Calculated properties

Q: What does DFT-r2SCAN give for Sr2InSbO6 in C2/m?
A: The electron effective mass m* is 0.35 m0.

Task: estimate the r2SCAN+U result for NiPtSnO6 in P42nm, tetragonal.
Answer: electric field gradient V_zz at Ni -1.25 ×10²¹ V/m², Ni-site field-gradient asymmetry parameter 0.47, Ni quadrupolar coupling magnitude 4.89 MHz, highest nuclear quadrupole resonance frequency of nickel 2.53 MHz, electric field gradient V_zz at Sn 8.03 ×10²¹ V/m² and Sn-site field-gradient asymmetry parameter 0.23

Q: What does DFT-r2SCAN give for CaAgSi in Imm2, orthorhombic?
A: The optical absorption per unit volume of a small spherical particle in water between 400 and 700 nm is 9.9 μm²/μm³ and the optical absorption per unit volume of a small spherical particle in water between 700 and 1350 nm is 5.3 μm²/μm³.

Task: estimate the DFT-HSE06 result for Rb2MnCl2F2 in I4/mmm, tetragonal.
Answer: calculated E_g 5.62 eV

Q: What does DFT-r2SCAN give for BaAg4Ge in Cmcm, orthorhombic?
A: The Ge quadrupolar coupling magnitude is 22.5 MHz and the highest nuclear quadrupole resonance frequency of germanium is 3.72 MHz.

Task: estimate the DFT-r2SCAN result for La2Ir3GaSi4 in P-4m2, tetragonal (remark: metallic, and in good metals electrons carry most of the heat).
Answer: Pugh's ductility index (B/G) 3.67, compressional wave velocity 4.64 km s⁻¹, shear wave velocity 2.08 km s⁻¹, mean sound speed 2.34 km s⁻¹, Debye temperature (Θ_D) 266 K and κ_min 0.71 W m⁻¹ K⁻¹

Task: estimate the DFT-r2SCAN result for Sc2PdAu in P4/mmm, tetragonal.
Answer: intraband plasma frequency 6.14 eV, RMS Fermi velocity 6.31 ×10⁵ m/s, product of electrical resistivity ρ and carrier mean free path λ 8.56 ×10⁻¹⁶ Ω m², smallest principal plasma frequency 6.09 eV, max. plasma freq. 6.25 eV and product of resistivity and electron mean free path along the most favourable axis 8.53 ×10⁻¹⁶ Ω m²

Task: estimate the DFT-r2SCAN result for LaTi2Al20 in Fd-3m, cubic.
Answer: ε″ (interband, 3 eV) 16 and ε″ (interband, 5 eV) 8.3

Q: What does r2SCAN shifted to the HSE06 gap give for Cd2Ru(CN)6 in P-31m, trigonal?
A: The lowest photon energy with direct absorption coefficient α_dir ≥ 1 μm⁻¹ is 4.07 eV, the calculated optical absorption onset relative to E_g is 0.03 eV, the lowest photon energy with direct absorption coefficient α_dir ≥ 10 μm⁻¹ is 4.52 eV, the direct optical absorption coefficient α at λ = 589 nm is 0.00 per μm and the ideal PCE at 0.5 μm absorber thickness (direct transitions only) is 0.0 %.

Task: estimate the r2SCAN+rVV10 shifted to the HSE06 gap result for RbLiOsBr6 in P312, trigonal.
Answer: calculated optical absorption onset relative to E_g 0.04 eV, lowest photon energy with direct absorption coefficient α_dir ≥ 10 μm⁻¹ 1.47 eV, direct optical absorption coefficient α at λ = 589 nm 0.12 per μm and ideal PCE at 0.5 μm absorber thickness (direct transitions only) 18.8 %

Q: What does DFT-HSE06 give for Ni2Pd4Pt3 in C2/m, monoclinic?
A: The calculated E_g is 0.00 eV.

Q: What does r2SCAN + spin-orbit coupling give for Rb6BaCl8 in Fm-3m?
A: The VB spin splitting is 0.00 meV, the linear spin-splitting coefficient for holes is 0.00 eV Å, the conduction-band spin splitting is 0.00 meV and the conduction-band spin-splitting constant α is 0.00 eV Å.

Task: estimate the r2SCAN + spin-orbit coupling result for KBi(C2O4)2·5H2O in Fdd2.
Answer: VB spin splitting 0.00 meV and conduction-band spin splitting 1 meV

Q: What does DFT-r2SCAN give for Mn4AuAlC2 in P-6m2, hexagonal?
A: The electric field gradient V_zz at Al is -2.75 ×10²¹ V/m², the Al-site field-gradient asymmetry parameter is 0.00, the Al quadrupolar coupling magnitude is 9.75 MHz, the highest nuclear quadrupole resonance frequency of aluminum is 2.92 MHz, the electric field gradient V_zz at C is 0.40 ×10²¹ V/m² and the C-site field-gradient asymmetry parameter is 0.00.

Task: estimate the r2SCAN+rVV10 result for C10H7F2MnO2 in P-1.
Answer: electron effective mass m* 3.40 m0

Q: What does r2SCAN+U give for huntite-type TbFe3(BO3)4?
A: The ab-plane effective electron mass is 30 m0 and the effective mass of electrons along the crystallographic c axis is 28 m0.

Task: estimate the DFT-r2SCAN result for LiIrSn4 in I4/mcm.
Answer: shear elastic modulus 56.5 GPa, modulus of elasticity 137 GPa, ν 0.21, ρ 8.96 g/cm^3, bulk modulus B 80.0 GPa and Ranganathan–Ostoja-Starzewski anisotropy index 0.19

Q: What does DFT-r2SCAN give for Ba4IrAg in C2/c, monoclinic?
A: The formation energy is -0.20 eV per atom.

Q: What does DFT-r2SCAN give for Y8C3Se4S in R-3m, rhombohedral?
A: The stiffness coefficient c11 is 190 GPa, the stiffness coefficient c12 is 48.6 GPa, the stiffness coefficient c13 is 58.2 GPa, the stiffness coefficient c33 is 181 GPa, the stiffness coefficient c44 is 76.5 GPa and the stiffness coefficient c14 is -16.5 GPa.

Q: What does r2SCAN+rVV10 give for CsKSn2O3 in R-3m, rhombohedral?
A: The effective mass of holes in the a–b plane is 0.23 m0 and the hole effective mass along the c axis is 0.38 m0.

Q: What does DFT-r2SCAN give for ZrTaZn6 in P4/mmm?
A: The electric field gradient V_zz at Zr is 2.19 ×10²¹ V/m², the Zr-site field-gradient asymmetry parameter is 0.00, the Zr quadrupolar coupling magnitude is 9.30 MHz, the highest nuclear quadrupole resonance frequency of zirconium is 2.79 MHz, the electric field gradient V_zz at Ta is -8.58 ×10²¹ V/m² and the Ta-site field-gradient asymmetry parameter is 0.00.

Task: estimate the DFT-r2SCAN result for Sc6GeS5 in C2/m, monoclinic.
Answer: dip position in the reflection spectrum 670 nm and reflectance R(λ_dip) 17 %

Q: What does DFT-r2SCAN give for Li3Sc2NpSe6 in C2/m, monoclinic?
A: The m_e* along b is 0.56 m0, the effective electron mass at 5° to the a* axis is 0.60 m0 and the electron effective mass at 5° from the c axis is 0.86 m0.

Q: What does DFT-r2SCAN give for InTaO4 in Cmmm, orthorhombic?
A: The bulk modulus is 199 GPa.
When InTaO4 (wolframite, P2/c) is measured, the bulk modulus is 179 GPa.

Task: estimate the r2SCAN+U+rVV10 result for Sr3VBr8 in C222.
Answer: electron effective mass m_n* (density of states) 3.1 m0, N_C (300 K) 1.4e+20 cm^-3, energy distance to the next-lowest conduction band with the same spin orientation 0.09 eV, separation between E_c↑ and E_c↓ 0.46 eV, hole effective mass m_p* 17 m0 and valence band DOS mass 8.7 m0

Q: What does r2SCAN+U give for Ca2Fe2O5 in Ima2, orthorhombic?
A: The electron effective mass m_n* (density of states) is 12 m0, the N_C (300 K) is 1.1e+21 cm^-3, the energy distance to the next-lowest conduction band with the same spin orientation is 0.00 eV, the hole effective mass m_p* is 0.73 m0, the valence band DOS mass is 2.0 m0 and the effective density of states in the valence band at 300 K is 6.9e+19 cm^-3.

Q: What does DFT-r2SCAN give for huntite-type ErAl3(BO3)4?
A: The stiffness coefficient c11 is 426 GPa, the stiffness coefficient c12 is 213 GPa, the stiffness coefficient c13 is 98.6 GPa, the stiffness coefficient c33 is 282 GPa, the stiffness coefficient c44 is 75.8 GPa and the stiffness coefficient c14 is 25.8 GPa.

Task: estimate the DFT-r2SCAN result for Sr2Au7Zn12 in P-6, hexagonal.
Answer: bulk modulus 85 GPa

Task: estimate the DFT-r2SCAN result for LaHS in P63/mmc, hexagonal.
Answer: H quadrupolar coupling magnitude 0.028 MHz, highest nuclear quadrupole resonance frequency of hydrogen 0.021 MHz, electric field gradient V_zz at S 0.66 ×10²¹ V/m², S-site field-gradient asymmetry parameter 0.00, S quadrupolar coupling magnitude 1.12 MHz and highest nuclear quadrupole resonance frequency of sulfur 0.558 MHz

Q: What does DFT-r2SCAN give for ScFeIr in Imma?
A: The number of 3d electrons per scandium atom in filled states is 1.9, the Sc 3d-band center vs. E_F (occupied states) is -2.25 eV, the number of 3d electrons per iron atom in filled states is 6.6, the Fe 3d-band center vs. E_F (occupied states) is -2.88 eV, the number of 5d electrons per iridium atom in filled states is 8.1 and the Ir 5d-band center vs. E_F (occupied states) is -3.17 eV.

Task: estimate the r2SCAN+rVV10 result for SnHPO4 in P21/c, monoclinic.
Answer: cell volume per atom 12.6 Å3/atom
Experiment gives SnHPO4 (P21/c) a volume of 12.88 Å³/atom (diffraction).

Task: estimate the r2SCAN+rVV10 result for Sn3Te4 in C2/m.
Answer: calculated electronic band gap E_g with SOC included 0.00 eV